HfW in Pm-3m, biaxial ε_∥ = +2.4%, (110) plane by DFT-LDA → lowest optical phonon at the zone centre (negative if imaginary) 147.3 cm⁻¹
CsMgI₃ in P6₃/mmc by r²SCANh → theoretical band gap 4.31 eV; vs experimental value: band gap = 4.8 eV (CsNiCl3 type, approximate value)
In₂Al₄P₃As₃ in Cm by DFT-LDA (remark: doubtful: it includes the strain energy of another functional's geometry) → formation energy -0.42 eV per atom
GaAl₂BAs₄ in Cm, under uniaxial strain of +1.6% in the [100] direction by r²SCAN → hole mass (harmonic mean over directions) 0.224 m_e, energy relative to the unstrained cell 2.190 meV/atom, uniaxial stress, positive in tension 2.142 GPa
TaMo₇ in C2/m by r²SCAN → shortest distance from Ta to its first shell of neighbours 2.744 Å, longest distance from Ta to its first shell of neighbours 2.764 Å
ordered Hf₀.₂₅Zr₀.₂₅Ti₀.₅GeSi in C2, under uniaxial strain of -1.2% in the [100] direction by GGA-PBEsol → lattice constant a 8.734 Å, lattice constant b 8.565 Å, lattice constant c 5.020 Å, density 6.795 g/cm³, mean distance to the nearest neighbour 2.606 Å, shortest distance from Hf to its first shell of neighbours 2.621 Å
RhCuAl₄ in P4/mmm by MACE-MPA-0 (machine-learned potential) → volume 16.6 Å³ per atom
Mg₂TiSnO₆ in R3, biaxial ε_∥ = -2.4%, (10-10) plane by GGA-PBEsol → lattice constant c 13.63 Å, density 4.938 g/cm³, mean distance to the nearest neighbour 1.952 Å, shortest distance from Sn to its first shell of neighbours 1.994 Å, longest distance from Sn to its first shell of neighbours 2.176 Å, strain normal to the (10-10) plane 1.935 %
epsilon-W₂C, biaxial ε_∥ = -0.75%, (0001) plane by PET-OMAD-S (machine-learned potential) → energy relative to the unstrained cell 1.409 meV/atom, mean in-plane stress, positive in tension -2.437 GPa
LiFeP in P4/nmm, under uniaxial strain of +1.5% in the [110] direction by GGA-PBEsol (remark: doubtful) → lattice constant c 5.838 Å; vs experimental value: unstrained LiFeP (P4/nmm): c = 6.041 Å (single crystal)
h-BN, biaxial ε_∥ = -3%, (0001) plane by DFT-LDA → energy relative to the unstrained cell 62.92 meV/atom, mean in-plane stress, positive in tension -40.61 GPa
ScInO₃ in C2/m by SevenNet-0 (machine-learned potential) → lowest optical phonon at the zone centre (negative if imaginary) 47.46 cm⁻¹
Pb3SnTi2O9 in Cmmm by SevenNet-0+D3(BJ) (machine-learned potential) (remark: without LO-TO splitting) → highest zone-center phonon 762 cm⁻¹
Ta₂TiCN₂ in Amm2 by PET-MAD-S 1.6 (machine-learned potential) → formation energy -1.12 eV per atom
ordered GaP₀.₅As₀.₅ in R3m, lattice fixed to that of In₂PAs by PET-OMat-S (machine-learned potential) → lowest optical phonon at the zone centre (negative if imaginary) 53.55 cm⁻¹
EuOs₄Sb₁₂ in Im-3 by r²SCAN → formation energy -0.21 eV per atom
InAuAl2P4 in Pmm2 by r²SCAN → density of states within about 0.2 eV of the Fermi level 0.326 states/eV per atom
MgZnSiGeO6 in R3, -1.5% biaxial strain in the (0001) plane by r²SCAN → electron effective mass 0.35 electron masses
TiTa3Nb2C3 in Cm by GGA-PBEsol → volume 13.5 Å³ per atom
Hf₂N in P4₂/mnm, pressurized to 8 GPa by GGA-PBEsol → density of states within about 0.2 eV of the Fermi level 0.414 states/eV per atom
Li4NCl in R-3m, -2% biaxial strain in the (0001) plane by GGA-PBEsol (remark: doubtful) → hole mass (harmonic mean over directions) 0.991 m_e
Ti2RuIrO8 in Cmm2, -1% uniaxial strain along [010] by DFT-LDA → theoretical band gap 0.00 eV
Pt₂PdNiSi₄ in Pm, shear strain of +2.4% between the [100] and [010] directions by BLYP → theoretical band gap 0.00 eV
Nb₃VC₄ in Pm-3m by rev-vdW-DF2 → density of states within about 0.2 eV of the Fermi level 0.474 states/eV per atom